DFT results

Calculations on GaPt₂Hf [P6₃/mmc] ((11-20) biaxial strain, ε = -0.75%) with DFT (r2SCAN) yield a volume of 16.9 Å³ per atom.

Calculations on Ba2Sr2Zn4Si3Ge [I4mm] with DFT (r2SCAN) (remark: doubtful) yield a density of states within about 0.4 eV of the Fermi level of 0.171 states/eV per atom.

With hybrid DFT (HSE06), we obtain for SnGeCO₆ [P312] a volume of 8.9 Å³ per atom.

With PET-OMat-S+D3(BJ) (machine-learned potential), we obtain for ZrTeS4 [P2/m] (+3.6% shear strain between [100] and [010]) an energy relative to the unstrained cell of 0.887 meV/atom and a shear stress of 0.343 GPa.

Calculations on InBaSr₂ [P4mm] with SevenNet-0 (machine-learned potential) (remark: without LO-TO splitting) yield a highest zone-center phonon frequency of 89 cm⁻¹.

Calculations on ZnMoNb₂ [P4/mmm] with DFT (r2SCAN) yield a density of 8.787 g/cm³, a mean distance to the nearest neighbour of 2.771 Å, a lattice constant a of 3.282 Å, a lattice constant c of 6.092 Å and a mean distance from the Zn site to its 14 nearest neighbours of 2.964 Å.

Calculations on MgCd2Zn [Fm-3m] with DFT (PBEsol) (remark: without LO-TO splitting) yield a highest zone-center phonon frequency of 201 cm⁻¹.

With hybrid DFT (HSE06), we obtain for Al₂ZnSiP₄ [I-42m] a density of 2.841 g/cm³, a mean distance to the nearest neighbour of 2.300 Å, a lattice constant a of 5.443 Å, a lattice constant c of 10.70 Å and a mean distance from the Al site to its 4 nearest neighbours of 2.363 Å.

Calculations on RhLiNa₂Cl₆ [R3] (uniaxial strain ∥ [0001]: +0.8%) with MACE-MPA-0 (machine-learned potential) yield an energy relative to the unstrained cell of 0.133 meV/atom and a uniaxial stress, positive in tension of 0.209 GPa.

With PET-OMat-S (machine-learned potential), we obtain for YLuNi2Sb2 [P-4m2] an energy of mixing from YNiSb and LuNiSb in the F-43m structure of 1.723 meV/atom.

Calculations on Hf2ZrSe2Te4 [P3m1] with HSE06+D3(BJ) yield a formation energy of -1.17 eV per atom.

With Hartree-Fock, we obtain for AgScO₂ [P6₃/mmc] a calculated band gap of 11.52 eV. In the lab, AgScO2 (R-3m) shows an optical gap of 3.8 eV (powder, diffuse reflectance).

With optB86b-vdW, we obtain for MgZr2C [R3m] (on the lattice of MgTi2C) a density of states within about 0.2 eV of the Fermi level of 0.732 states/eV per atom and a mean Fermi velocity of 2.836 10⁵ m/s.

With DFT (r2SCAN), we obtain for ZnPt₄Ag₃ [I4/mmm] a lowest optical phonon at the zone centre (negative if imaginary) of 62.60 cm⁻¹.

With r²SCAN+D3(BJ)-ATM, we obtain for Ba₃SiSe₃SO [Cm] a formation energy of -2.11 eV per atom.

With r²SCAN+D3(BJ)-ATM+SOC, we obtain for TaGa₂AsO₈ [Cmmm] a volume of 10.1 Å³ per atom.

Calculations on CdZn2In2O6 [R3m] (at 5 GPa) with DFT (PBEsol) yield a lowest optical phonon at the zone centre (negative if imaginary) of 36.42 cm⁻¹.

With PET-OMat-S (machine-learned potential), we obtain for Y2Pt2Te [P-6m2] (remark: without LO-TO splitting) a highest zone-center phonon frequency of 190 cm⁻¹.

With DFT (PBEsol), we obtain for Ba₄O₃ [P-43m] a formation energy of -2.14 eV per atom.

With DFT (LDA), we obtain for ZrTe [P-6m2] a density of states within about 0.4 eV of the Fermi level of 0.255 states/eV per atom.

Calculations on alpha-NaFeO2-type SrHfN2 [R-3m] (+2% biaxial strain in the (0001) plane) with DFT (LDA) yield an energy relative to the unstrained cell of 13.29 meV/atom and a mean in-plane stress, positive in tension of 7.497 GPa.

With DFT (r2SCAN), we obtain for Ag₂CaSe₂ [P-3m1] a hole mass (harmonic mean over directions) of 0.631 m_e, a shear modulus (Hill average) of 24.33 GPa, a Young's modulus (Hill average) of 63.94 GPa, an elastic constant C11 of 90.93 GPa and an elastic constant C12 of 43.32 GPa.

With optB88-vdW, we obtain for Lu6TaO12 [R-3] (remark: doubtful: the average over energy may be far from the value at the Fermi level itself, and can even change the other way) a density of states within about 0.4 eV of the Fermi level of 0.523 states/eV per atom.

With DFT (PBEsol), we obtain for NiPd₂PtGe₂ [P-4m2] a resistivity times mean free path, ρλ (in the basal plane) of 27.47 10⁻¹⁶ Ω m², a resistivity times mean free path, ρλ (along c) of 51.62 10⁻¹⁶ Ω m², a Poisson's ratio (Hill average) of 0.386, a longitudinal speed of sound in a polycrystal of 4.577 km/s, a transverse speed of sound in a polycrystal of 1.973 km/s and an elastic Debye temperature of 272.7 K.

With BEEF-vdW, we obtain for L12 Ni₃Ti a formation energy of -0.45 eV per atom. Measurements on Ni3Ti (P63/mmc) find a formation enthalpy of -140.16 kJ/mol (298 K).

Calculations on AlSc₃Si₂ [Immm] (shear strain of +1.12% between the [100] and [010] directions) with hybrid DFT (HSE06) (remark: without LO-TO splitting) yield a highest zone-center phonon frequency of 380 cm⁻¹.

Calculations on AgYCaTe₃ [Cmcm] with hybrid DFT (HSE06) yield a calculated band gap of 1.37 eV.

With evGW@r²SCAN, we obtain for AlBP₂ [Pmn2₁] a calculated band gap of 1.46 eV.

Calculations on Sc8Zr2ZnIn [I4/mmm] with hybrid DFT (HSE06) (remark: without LO-TO splitting) yield a highest zone-center phonon frequency of 230 cm⁻¹.

With DFT (PBEsol), we obtain for AgSrAsO₄ [Cmcm] (using the CaAgAsO₄ cell parameters) (remark: without LO-TO splitting) a highest zone-center phonon frequency of 850 cm⁻¹.

With DFT (PBEsol), we obtain for Pt₂Ir₃Gd [P6/mmm] a density of states within about 0.2 eV of the Fermi level of 0.814 states/eV per atom, a spin polarisation near the Fermi level of 0.13 % and a largest spin moment on one atom of 6.924 μB.

Calculations on PbBrI [R-3m] ((0001) biaxial strain, ε = -1%) with HSE06+D3 yield a volume of 40.2 Å³ per atom.